Simulation summary

ZnGa2ZrN4 [P3m1] by HSE06 => E_form -0.78 eV per atom
LuOI [P4/nmm] by HSE06+D3 => E_form -2.87 eV per atom
orthorhombic Cs2Li3InO4 [#72] by an optimally tuned hybrid (PBE-based) => short-range HFX fraction α_SR (tuned) 25.6 %, spread Ω of the Wannier function used in the optimal tuning 1.35 Å²
cubic Y2CdO4 [#227] by r²SCAN => E_form -3.04 eV per atom
Sr2MnFeO6 [P63/mmc] by r2SCAN+U => cell volume per atom 11.6 Å^3/atom
SiO2 (framework type CAN) at T = 480 K and p = 8 bar by PBE-D3(BJ) => lattice energy relative to the quartz form 10.4 kJ/mol per T
Sr in a 4 nm thick Ga19In17N36 layer by VASP (PBE+U) => defect level above the VBM 0.7518 eV, electron capture barrier ΔE_b 0.141 eV, decimal logarithm of the non-radiative Shockley–Read–Hall lifetime -8.40 s, internal quantum efficiency (IQE) at a current density of 1000 A/cm² 27.5 %
HO–Si–Si(O)–CN dimer structure (applied strain: +1%) by Quantum ESPRESSO (PBE, equivalent core) => right-atom Si 2p core level shift 0.87 eV
Ti2Sb [I4/mmm] by r²SCAN => E_form -0.55 eV per atom
sodium-doped SnSe with a dopant concentration of 10^19.77 cm⁻³, grown at 520 °C and anion share 1 by VASP (PBEsol with hybrid band edges) => log₁₀ of the valence-band hole concentration in cm⁻³ 19.78, base-10 logarithm of the compensating charge per cubic centimeter 15.35, dopant chemical potential relative to saturation -0.123 eV
h-BN with C substituting for B at (0,0) and N at (1,1), O for N at (2,0), and Be for B at (2,1) by our DFT code (HSE06) => zero-phonon line (ZPL) 1.886 eV, Huang–Rhys parameter S 3.61, difference dipole moment 15.7 D, triplet-state energy 1.27 eV
LaPt4In [F-43m] by HSE06 => computed bandgap energy 0.00 eV
beryllium-doped BP with a dopant concentration of 10^18.6 cm⁻³, grown at 1100 °C and anion share 0.4 by VASP (PBEsol with hybrid band edges) => log₁₀ of the valence-band hole concentration in cm⁻³ 18.32, base-10 logarithm of the compensating charge per cubic centimeter 13.51, dopant chemical potential relative to saturation -0.226 eV
trigonal Pb5Sn2Te8 [#164] by r²SCAN => cell volume per atom 34.0 Å^3/atom
GaAs with a GaSb content of 50% and zinc doping of 10^19.3 cm⁻³, for a growth temperature of 550 °C and an anion share of 0.3 by VASP (PBEsol with hybrid band edges) => log₁₀ of the valence-band hole concentration in cm⁻³ 19.30, acceptor ionization energy 0.0165 eV, base-10 logarithm of the compensating charge per cubic centimeter 14.24, log₁₀ of the solute saturation concentration in cm⁻³ 19.58, dopant chemical potential relative to saturation -0.100 eV
tetragonal ThOS [#129] by HSE06 => computed bandgap energy 2.02 eV; vs experimental value: band gap = 2.22 eV (single crystal, single-crystal optical absorption)
hexagonal CaNi3Zn2 [#191] by r²SCAN => cell volume per atom 14.5 Å^3/atom
SrLa3Ga4Al2 [Amm2] by r2SCAN, for its lowest face => specific surface energy 0.43 J/m^2, WF 2.31 eV
orthorhombic LuGaGeO5 [#55] by r²SCAN => computed bandgap energy 4.01 eV
tetragonal TlBiOF2 [#129] by vdW-DF-cx => cell volume per atom 18.0 Å^3/atom
orthorhombic BaYb4Si5 [#63] by r2SCAN+rVV10 => cell volume per atom 23.2 Å^3/atom
CdCl2 [Pnnm], (110) surface, against: Si by HSE06, with the vacuum from r2SCAN+rVV10 => HSE06-calculated ionization energy (IE) 8.94 eV, EA (HSE06) 4.86 eV
orthorhombic CaPdAl2 [#63] by r²SCAN => computed bandgap energy 0.00 eV
SiC: 4H-SiC with 3 C, 1 P and 1 H added, and 1 Si removed, in charge state +1, structure 353490 by our DFT code (PBEsol) => net change in energy since the start 0.71 eV